DFT results

Co4PtNi (space group P6/mmm)
functional: EAM (force field)
cell volume per atom: 11.5 Å^3/atom

InBAl4P2Sb4 (space group Pmm2), 2:2 superlattice
functional: DFT-r2SCAN
density of states within about 0.4 eV of the Fermi energy: 0.067 states/eV per atom

LiSmSe2 (space group R-3m)
functional: DFT-HSE06
remark: doubtful: the run may have ended in a false, metastable or unconverged electronic or spin state
largest local spin magnetic moment μ_spin: 5.139 Bohr magnetons

ZnCdC2N4 (space group P-3m1), 3:3 superlattice
functional: rVV10
compression modulus: 100 GPa

NbPt3 (space group I4/mmm)
functional: PET-MAD-S 1.6 (machine-learned potential)
compression modulus: 210 GPa

CrFeSiGe (space group P4/nmm), 1 + 1 superlattice
functional: MS-PBEl
calculated VBM–CBM gap: 0.00 eV

B1 ZnO
functional: DFT-r2SCAN
cell volume per atom: 9.7 Å^3/atom
experimental value: ZnO (P63mc): volume = 11.90 Å³/atom (298 K, diffraction)

Ba2CuAgSb2 (space group P-3m1), 2:2 superlattice
functional: DFT-r2SCAN
cell volume per atom: 30.6 Å^3/atom

CsAuS2 (space group P4/mbm)
functional: DFT-HSE06
cell length a: 8.189 Å
cell parameter along the c axis: 3.583 Å
density: 5.446 g/cm^3
mean nearest-neighbor separation: 2.666 Å
average distance between S and its 2 nearest neighbours: 2.361 Å

ordered ZnSe0.5S0.5 (space group P-4m2), 2:2 superlattice
functional: TM
directional harmonic mean hole mass ⟨1/mh*⟩⁻¹: 0.335 m₀

MnRhCoAl (space group F-43m)
functional: DFT (LDA)
Poisson's ratio (Voigt–Reuss–Hill average): 0.298
longitudinal sound velocity vl (polycrystalline): 6.627 km s⁻¹
polycrystalline transverse sound velocity: 3.551 km s⁻¹
Debye temperature ΘD from the average sound velocity: 517.2 K

CaMnO2 (space group P4/mmm), 1:1 superlattice
functional: PBEsol+U
remark: not the ground state
largest local spin magnetic moment μ_spin: 4.483 Bohr magnetons

Cs2Au2TeSe (space group Amm2), 1 + 1 superlattice
functional: DD-RSH-CAM
calculated VBM–CBM gap: 3.19 eV

ordered Mg0.5Cd0.5At2 (space group I-4), 1:1 superlattice
functional: r²SCAN+SOC
electron band mass: 0.21 m₀

HfZrW2Si2 (space group Fmm2)
functional: PET-OMat-S (machine-learned potential)
G_Hill: 104.8 GPa
Young's modulus (Voigt–Reuss–Hill average): 265.3 GPa
highest phonon frequency at q = 0 for the cell used in the calculation: 430.9 1/cm
Poisson's ratio (Voigt–Reuss–Hill average): 0.266
longitudinal sound velocity vl (polycrystalline): 5.288 km s⁻¹
polycrystalline transverse sound velocity: 2.987 km s⁻¹

Zr2Mn2Zn6CuHg (space group R3m), 1:1 superlattice
functional: DFT-r2SCAN
cell volume per atom: 15.6 Å^3/atom